Calculated properties

ordered K₃P₀.₅As₀.₅ (space group P6̄m2); PET-OMat-S (machine-learned potential); ΔEf: -0.28 eV/atom
ordered Hf₀.₂₅Zr₀.₇₅Se₂ (space group Pmmm); GGA-PBE; cell volume per atom: 23.6 Å³/atom
tetragonal PbVO₃, biaxial ε∥ = +2.25%, (001) plane; r²SCAN; theoretical energy gap: 1.03 eV
HfVTi₂O₈ (space group Cmmm), uniaxially strained by +1.6% along [100], zero transverse strain; GGA-PBEsol; magnetic moment: 0.08 Bohr magnetons per atom
ordered WSe₁.₅S₀.₅ (space group Cm), biaxial ε∥ = +2.4%, (001) plane; HSE06@PBE; theoretical energy gap: 1.14 eV
willemite-II trisilicon tetranitride, biaxial ε∥ = -1.5%, (110) plane; GGA-PBEsol; lowest q = 0 optical phonon frequency ν_opt (minus sign if imaginary): 268.5 cm⁻¹; average high-frequency dielectric constant: 4.706; long-wavelength refractive index n∞ averaged over polarisation directions: 2.169 [measured: unstrained Si3N4 (amorphous): refractive index 2.05 (298 K); unstrained Si3N4 (phase not stated): electronic permittivity 4]
Sc₂GaN₃ (space group C2/m); GGA-PBE; cell volume per atom: 11.0 Å³/atom
NbMo2Si6 (space group C222); GGA-PBE; theoretical energy gap: 0.00 eV
TiCuAl (space group I4mm); GGA-PBEsol; density of states within about 0.2 eV of the Fermi energy: 0.710 states/eV per atom; mean magnitude of the group velocity on the Fermi surface: 3.024 10⁵ m/s; G_VRH: 67.92 GPa; aggregate Young's modulus Y (VRH): 174.1 GPa; stiffness matrix element C11: 182.1 GPa; stiffness matrix element C12: 103.9 GPa
HfZr₂GeO₈ (space group P4̄m2); GLLB-SC; electron band mass: 0.46 mₑ
TaReS₄ (space group P6̄m2); rVV10; magnetic moment: 0.04 Bohr magnetons per atom
CuAuGe₂ (space group Pmn2₁); GGA-PBEsol; theoretical energy gap: 0.00 eV
Ta₂NbMoP₄ (space group Pmm2); PET-OMAD-S (machine-learned potential); cell volume per atom: 15.1 Å³/atom
HfZr₂TiO₈ (space group C222); mBJ; electron band mass: 1.27 mₑ
K₅NBr₂ (space group P4/mmm); SevenNet-0 (machine-learned potential); stiffness matrix element C44: 1.62 GPa
ZnZrI₆ (space group R3); PBE+D3(BJ); cell parameter a: 7.075 Å; unit cell dimension c: 20.08 Å; D_calc: 5.255 g/cm3; mean nearest-neighbour (NN) spacing: 2.846 Å; distance from zinc to the closest atom in its first coordination shell: 2.840 Å; longest Zn–X distance (X = first-shell neighbor): 2.850 Å
ZrPtAs₂Cl₂ (space group P2/m), pressurized to 3 GPa; PBE+D3(BJ); cell volume per atom: 19.9 Å³/atom
RePt₂Ni (space group P4/mmm); PET-OMat-S (machine-learned potential); stiffness matrix element C44: 92.45 GPa; νH: 0.374; longitudinal wave velocity of the polycrystalline aggregate: 4.583 km s⁻¹; polycrystalline transverse sound velocity: 2.059 km s⁻¹; Debye characteristic temperature from elastic data: 284.5 K
rock-salt yttrium monosulphide (space group Fm3̄m); PW91; cell volume per atom: 21.2 Å³/atom [measured: volume 20.65 Å³/atom (diffraction)]
Cu₅FBr₄ (space group I4/mmm), pressurized to 6 GPa; WC; cell volume per atom: 16.9 Å³/atom
cesium hexabromoselenate(IV) (space group Fm3̄m); GGA-PBEsol; ΔEf: -1.15 eV/atom
AgCuAl2 (space group R3m); GGA-PBE; cell volume per atom: 15.6 Å³/atom
VWNbO6 (space group Cm); PET-OMat-S (machine-learned potential) (remark: doubtful: it relaxed to a cell whose proportions differ from the given one's by over 8%; without LO-TO splitting); ω_max(Γ): 730 cm⁻¹
strontium zirconium oxide (space group R3m); GGA-PBEsol; cell volume per atom: 14.4 Å³/atom [measured: SrZrO3 (Pnma): volume 13.79 Å³/atom (diffraction)]